Sr(NO3)2 (Pa-3): theory against experiment

C11. Measurements give 42.55 GPa (293 K, ultrasonic). Calculations give 38.1 GPa with DFT (PBE), 43.1 GPa with PBE+D3, 48.5 GPa with r2SCAN meta-GGA, 59.5 GPa with DFT-LDA, 48.1 GPa with r²SCAN0, 46 GPa with DFT (PBEsol), 41.2 GPa with PBE0, 24 GPa with RPBE, 40.7 GPa with HSE06 hybrid DFT, 46.2 GPa with rev-vdW-DF2, 48.5 GPa with vdW-DF3-opt2, 48.3 GPa with optB88-vdW, 38.4 GPa with AM05 and 45.8 GPa with MS2.